compound	symmetry	case	theory	remark	result	measured
tetragonal CoNiSi4	P4/mmm, #123	+0.75% [001] uniaxial strain	AM05	-	volume 13 Å³/atom	-
orthorhombic BaCa2Ti3O9	Cmmm, #65	-	r²SCAN	-	volume 12 Å³/atom	-
monoclinic In3AlN4	Pm, #6	-	r²SCAN	-	volume 14 Å³/atom	-
tetragonal Sr2ZrRuO6	P4/mmm, #123	-1.5% [001] uniaxial strain	PBEsol	-	lattice constant a 5.709 Å; lattice constant c 3.937 Å; density 5.998 g/cm³; mean distance to the nearest neighbour 2.141 Å; shortest distance from Ru to its first shell of neighbours 1.968 Å; longest distance from Ru to its first shell of neighbours 1.975 Å	-
trigonal Sn3SSe5	P3m1, #156	under biaxial strain of -2% in the (0001) plane	PBE+D3(BJ)	-	calculated smallest direct gap 0.766 eV	unstrained Sn3SSe5 (alloy, P-3m1): optical gap 1.41 eV (300 K, piezoreflectance)
tetragonal Li6O2ClBr	P4/mmm, #123	+3.6% strain along [001], no Poisson relaxation	PBEsol+D3(BJ)	without LO-TO splitting	highest zone-center phonon frequency 592 cm-1	-
trigonal MgZn2O3	P-3m1, #164	-	HSEsol	-	calculated band gap 3.4 eV	MgZn2O3 (alloy, P63mc): band gap 3.99 eV (film, optical transmission)
orthorhombic arsenic pentaselenide	Fdd2, #43	-	rev-vdW-DF2	doubtful: it relaxed to a cell whose proportions differ from the given one's by over 8%	mean electron effective mass 0.54 m_e	-
cubic PbNbO3	Pm-3m, #221	(001) plane strained biaxially by -3.6%, remaining dimensions unchanged	PBEsol	-	density of states within about 0.2 eV of the Fermi level 0.363 states/eV per atom; energy relative to the unstrained cell 56.48 meV/atom; mean in-plane stress, positive in tension -20.99 GPa	-
μ-Nb6Fe7	-	under biaxial strain of -1% in the (0001) plane	PBE	-	volume 14 Å³/atom	-
tetragonal LaBiAl2O6	I-42m, #121	-	revTPSS	doubtful	hole mass (harmonic mean over directions) 1.296 m_e	-
monoclinic WReS4	P21/m, #11	under 2 GPa pressure	r2SCAN+D3(BJ)	-	longest distance from W to its first shell of neighbours 2.750 Å; change in volume -3.992 %	-
Ga2TeSe	R3m	+2% biaxial strain in the (0001) plane	GW (G0W0@PBE)	doubtful: the step to a band edge, which was taken from another method's bands, may not hold here	calculated band gap 0.0 eV	GaTe0.5Se0.5 (alloy, monoclinic, C2/m): band gap 1.8 eV (nanostructure, photoluminescence)
trigonal Zn2STe	P3m1, #156	(11-20) plane strained biaxially by -2.25%, remaining dimensions unchanged	PET-OMat-S (machine-learned potential)	without LO-TO splitting	highest zone-center phonon frequency 299 cm-1	-
tetragonal MnHg2S3	I-4m2, #119	-	PBEsol	-	lattice constant a 4.030 Å; lattice constant c 17.19 Å; density 6.569 g/cm³; mean distance to the nearest neighbour 2.442 Å; shortest distance from Mn to its first shell of neighbours 2.351 Å; longest distance from Mn to its first shell of neighbours 2.351 Å	-
monoclinic cuprous chromite	C2/m, #12	-	LDA+U	-	largest spin moment on one atom 2.874 μB	CuCrO2 (R-3m): ordered moment 2.8 μB (single crystal, for Cr, 5 K, neutron diffraction)
PtSSe	-	sheet	LDA	doubtful	ionization energy 6.2 eV	-
monoclinic In4As3Sb	Cm, #8	under biaxial strain of -1% in the (001) plane	PBEsol	-	longest distance from As to its first shell of neighbours 2.678 Å; strain normal to the (001) plane 0.896 %	-
tetragonal MoGaAs	I4mm, #107	under biaxial strain of +0.8% in the (110) plane	PBEsol	-	lattice constant a 3.288 Å; lattice constant c 8.398 Å; density 8.803 g/cm³; mean distance to the nearest neighbour 2.645 Å; shortest distance from Mo to its first shell of neighbours 2.620 Å; longest distance from Mo to its first shell of neighbours 3.288 Å	-
tetragonal InHF2	P4/mmm, #123	under biaxial strain of -0.8% in the (001) plane	PBE	-	hole mass (harmonic mean over directions) 0.591 m_e	-
LiScF4	R-3m	-	LDA	-	volume 10 Å³/atom	-
orthorhombic BaPbTiSnO6	Aem2, #39	-	PBE	doubtful	hole mass (harmonic mean over directions) 1.251 m_e	-
orthorhombic In4AlSb5	Imm2, #44	-	PBE	-	volume 35 Å³/atom	-
zinc-blende beryllium selenide	-	shear strain of +1.5% between the [110] and [001] directions	PBEsol	without LO-TO splitting	highest zone-center phonon frequency 514 cm-1	BeSe (F-43m): highest zone-centre phonon 501 cm⁻¹ (film, Raman scattering)
orthorhombic MnFePtNi	Pmmm, #47	under biaxial strain of -1.2% in the (001) plane	LDA	-	volume 12 Å³/atom	-
rhombohedral Cd2SeTe	R-3m, #166	-	PBEsol	-	volume 24 Å³/atom	-
monoclinic W3MoGe2Si6	C2/m, #12	under biaxial strain of -3% in the (100) plane	PBEsol	-	density of states within about 0.4 eV of the Fermi level 0.155 states/eV per atom	-
brucite-type H2NiO2	-	under biaxial strain of +1.5% in the (0001) plane	HSE06	-	largest spin moment on one atom 1.736 μB	unstrained H2NiO2 (beta, brucite type, P-3m1): ordered moment 2 μB (powder, for Ni, neutron diffraction)
AgAlO2	Pna21	-1.2% biaxial strain in the (010) plane	HSE06@PBE	-	calculated smallest direct gap 2.652 eV	-
trigonal TaNbC	P-3m1, #164	-	PET-OMat-S (machine-learned potential)	-	volume 14 Å³/atom	-
tetragonal SnSiGe2	P-4m2, #115	-	PBE	-	elastic constant C44 47.06 GPa	-
monoclinic CoPt2NiGe4	Pm, #6	+1.6% [100] uniaxial strain	PET-OMat-S (machine-learned potential)	-	volume 15 Å³/atom	-